Simulation summary

cubic Ga7 Pd3 (space group Im-3m) was studied in DFT (PBEsol), where its formation energy equals -0.46 eV/atom.
Ge2SiN4 (space group Cc) (+0.75% biaxial strain in the (001) plane) was studied in PBE+D3(BJ), where its calculated band gap equals 2.52 eV.
Within MACE-MPA-0 (machine-learned potential), monoclinic Cd1 O5 Zn4 (space group Cm) ((001) biaxial strain, ε = +0.8%) is found to have an energy relative to the unstrained cell of 0.628 meV/atom and a mean in-plane stress, positive in tension of 0.952 GPa.
Within DFT-LDA, MnFe3 (space group P4/mmm) is found to have a magnetic moment of 1.81 μB/atom.
Within TASK, monoclinic Mo3 S6 Se2 W1 (space group Cm) (at 3 GPa) is found to have a hole mass (harmonic mean over directions) of 0.634 m_e.
Within PET-OMAD-S (machine-learned potential), hexagonal La2 Tl1 (space group P63/mmc) is found to have a volume of 31.0 Å³/atom.
Within r2SCAN meta-GGA, rhombohedral yttrium scandate (YScO3) (space group R-3) is found to have an elastic constant C33 of 221.8 GPa, an elastic constant C44 of 76.13 GPa, a Poisson's ratio (Hill average) of 0.307, a longitudinal speed of sound in a polycrystal of 7.551 km/s, a transverse speed of sound in a polycrystal of 3.984 km/s and an elastic Debye temperature of 562.5 K.
monoclinic Ge1 O6 Si2 (space group C2) was studied in HSE06@PBE, where its calculated smallest direct gap equals 6.868 eV.
Within DFT-LDA, orthorhombic Hf1 O8 Zr3 (space group C222) ((100) biaxial strain, ε = -1.5%) is found to have a lowest optical phonon at the zone centre (negative if imaginary) of 107.0 cm⁻¹, a mean electronic relative permittivity of 4.408 and a long-wavelength refractive index (mean over directions) of 2.099.
hexagonal Re1 Se4 Zr1 (space group P-6m2) was studied in DFT (PBE), where its density of states within about 0.2 eV of the Fermi level equals 0.605 states/eV per atom.
Within HSE06 hybrid DFT, Sr3ZrTiRuO9 (space group P3m1) (-0.8% uniaxial strain along [0001]) is found to have a magnetic moment of 0.13 μB/atom.
OsRh3B8 (space group Amm2) (-2.4% biaxial strain in the (001) plane) was studied in r2SCAN meta-GGA, where its density of states within about 0.4 eV of the Fermi level equals 0.400 states/eV per atom.
Within SCAN, a sheet of W2MoTe2SSe3 (-1.5% biaxial strain in its plane) is found to have a calculated band gap of 1.52 eV.
rhombohedral Cd2 Cr1 Pt2 Ru1 (space group R3m) was studied in DFT (PBE) (remark: doubtful), where its density equals 10.66 g/cm³, its mean distance to the nearest neighbour equals 2.668 Å, its lattice constant a equals 4.354 Å, its lattice constant c equals 21.86 Å and its mean distance from the Ru site to its 10 nearest neighbours equals 2.934 Å.
rutile germanium dioxide (space group P42/mnm) was studied in DFT (PBEsol) (remark: doubtful), where its density equals 6.136 g/cm³. Experiment gives GeO2 (P42/mnm) a density of 6.239 g/cm³ (tetragonal, 298 K).
Rb2PdC2 (space group P-3m1) (+1.5% biaxial strain in the (0001) plane) was studied in PET-MAD-S 1.6+D3(BJ) (machine-learned potential), where its volume equals 26.3 Å³/atom. When unstrained Rb2PdC2 (P-3m1) is measured, the volume is 26.30 Å³/atom (diffraction).
hexagonal Br2 Mo1 N2 W1 (space group P-6m2) (at 15 GPa) was studied in PBE+D3(BJ), where its lattice constant a equals 2.950 Å, its lattice constant c equals 10.37 Å, its density equals 9.935 g/cm³, its mean distance to the nearest neighbour equals 2.316 Å, its shortest distance from N to its first shell of neighbours equals 2.057 Å and its longest distance from N to its first shell of neighbours equals 2.308 Å.
Within optB88-vdW, orthorhombic Cd1 Mg2 O3 (space group Immm) ((001) biaxial strain, ε = -3%) is found to have a volume of 10.7 Å³/atom.
diamond (carbon) was studied in rev-vdW-DF2, where its volume equals 5.7 Å³/atom. When it is measured, the volume is 5.67 Å³/atom (323 K, diffraction).
AgCoFeF6 (space group P42nm) was studied in PBE+U, where its largest spin moment on one atom equals 4.390 μB.
Within DFT (PBE), hexagonal Ga1 N5 Sr6 (space group P63/mcm) is found to have a bulk modulus of 60 GPa.
rhombohedral Ge2 Sb1 V1 (space group R3m) was studied in PET-OMat-S (machine-learned potential), where its volume equals 20.2 Å³/atom.
Within PET-OMat-S (machine-learned potential), CdCu3SnSiO8 (space group R3m) (-3% biaxial strain in the (0001) plane) is found to have a volume of 11.4 Å³/atom.
orthorhombic Ag3 Na1 S2 (space group Ibam) was studied in DFT (PBEsol), where its volume equals 22.6 Å³/atom. In the lab, Ag3 Na1 S2 (Fd-3m) shows a volume of 19.66 Å³/atom (diffraction).